Calculated properties

## K5Br4I (space group C2/m)
r²SCAN results
volume: 38 Å³/atom

## SiBr4 (space group C2/c), at 8 GPa
HSE06+D3 results
volume: 24 Å³/atom
measured: SiBr4 (P21/c) at ambient pressure: volume 33.91 Å³/atom (147 K, diffraction)